- RuIrW2O10 (Cm, #8): PBE E_form -1.5 eV atom⁻¹
- NbVO5 (Cm, #8), (010) facet, thickness t = 5.6 Å: r²SCAN mean nearest-neighbor separation 1.741 Å, geometric slab thickness excluding atomic radii 4.992 Å, separation of the closest pair of atoms 1.605 Å
- ReMoO6 (P4/nmm), V substituting for Re, 1 in 4: PBE density of states within about 0.4 eV of the Fermi energy 0.117 states/eV per atom
- BeHgZnTe3 (Cm), (010) surface, 8.5 Å film: HSE06@PBE ionization energy 5.6 eV
- SiO2 (C2221), neutral O vacancy (site 3 of 3), 36-atom cell, Si-rich: revPBE+D3(BJ) (remark: doubtful: it includes the strain energy of another functional's geometry) formation energy E_f 0.9 eV
- Ga2Al3P4As (Cm, #8), (010) facet, thickness t = 5.8 Å: revPBE ionization energy 5.3 eV
- WPdSi (Fmm2, #42): TPSS density of states within about 0.4 eV of the Fermi energy 0.828 states/eV per atom
- Se5S4 (P1, #1): PET-OMAD-S+D3(BJ) (machine-learned potential) elastic Debye temperature θD 224.4 K
- Cs2ScInF6 (Fm-3m, #225), (110) facet, thickness t = 6.7 Å: PBE surface energy per unit area 0.1 J/m^2
- Si6C5Ge (P1, #1), neutral C-on-Si antisite (site 3 of 6), relative to the pure elements, supercell of 36 atoms: PBEsol formation energy E_f 3.3 eV
- orthorhombic SrZrO3 (Pnma, #62): rigid-ion Morse (force field) V/N 14 Å3/atom; vs experiment: volume = 13.79 Å³/atom (diffraction)
- rutile VO2 (P42/mnm, #136), (100) facet, thickness t = 6.9 Å: PET-OMat-S (machine-learned potential) surface energy per unit area 1.0 J/m^2
- SnSi2 (P3m1, #156), (11-20) facet, hydrogen-terminated film, 8.2 Å thick: r2SCAN+D3(BJ) EA 3.4 eV
- Pb3ZrTi2O9 (Pmm2), N substituting for O (site 1 of 6), 5.56% N: PBE lattice constant a 3.938 Å, cell parameter along the b axis 11.62 Å, c 4.821 Å, average distance from the dopant site to its 2 nearest neighbors 2.083 Å, ΔV/V (per-atom volumes) 2.442 %
- MgO (F-43m, #216), (110) facet, thickness t = 9.6 Å: HSE06@PBE ionization energy 6.9 eV; vs experiment: MgO (Fm-3m): ionisation energy = 6.7 eV (MIES)
- PbClI (Pnma, #62), Te on the Cl site, 1 in every 8 substituted: PBE lattice constant a 8.825 Å, cell parameter along the b axis 4.436 Å, c 11.33 Å, average distance from the dopant site to its 3 nearest neighbors 3.204 Å, ΔV/V (per-atom volumes) 2.665 %
- Sn2SeSTe2, freestanding sheet: PBE+D3(BJ) E_form -0.1 eV atom⁻¹
- Mo2Co (I4/mcm, #140), (101) facet, thickness t = 3.7 Å: PBEsol density of states within about 0.2 eV of the Fermi energy 1.580 states/eV per atom
- Li2TaNbO6 (R-3, #148): PBEsol calculated bandgap 2.7 eV
- HfCoNiSi2 (I-4m2, #119): PET-OMat-S (machine-learned potential) V/N 13 Å3/atom
- GeSiO4 (Pmn21, #31): PBEsol V/N 9 Å3/atom
- NiCu3 (R-3m, #166), (11-20) facet, thickness t = 6.2 Å: PBE (remark: doubtful: the cells may be in different spin or electronic states, so their differences needn't come from the stated change) density of states within about 0.2 eV of the Fermi energy 0.648 states/eV per atom
- Ag3Au, (111) film, about 9 Å thick: revPBE (remark: doubtful) density of states within about 0.2 eV of the Fermi energy 0.197 states/eV per atom
- Sc2In, (10-10) thin film, ~9 Å thick: PBEsol lattice constant a 4.988 Å, cell parameter along the b axis 6.195 Å, mean nearest-neighbor separation 2.925 Å, thickness excluding van der Waals radii 7.243 Å
- Zr2CS MAX phase (P63/mmc), (11-20) surface, 8.5 Å film: revPBE (remark: doubtful: it includes the strain energy of another functional's geometry) surface energy per unit area 2.1 J/m^2
- LaO (F-43m, #216): PBEsol V/N 22 Å3/atom
- CaAlSi, (11-20) thin film, thickness t ≈ 10 Å (ordered-cell indices), Ba substitution at the outermost Ca sites: MS2 vacuum work function 3.3 eV
- Al3GaP4 (P-43m): PBE calculated bandgap 1.6 eV
- Sn2Ge3 (Cm, #8), Al on the Ge site (site 6 of 6), 1 in every 18 substituted: PBEsol energy of substitution 0.3 eV
- Cs2Rb2Au7Sn2 (R3m, #160): PET-OMat-S (machine-learned potential) transverse sound velocity vt of the polycrystalline aggregate 1.135 km/s, elastic Debye temperature θD 119.2 K
- Sb3GaSe3STe2, sheet: r2SCAN+D3(BJ) calculated bandgap 0.5 eV
- Hf2Zr2C3N (R3m, #160), neutral C-on-N antisite, 32-atom host supercell: r²SCAN density of states within about 0.4 eV of the Fermi energy 0.135 states/eV per atom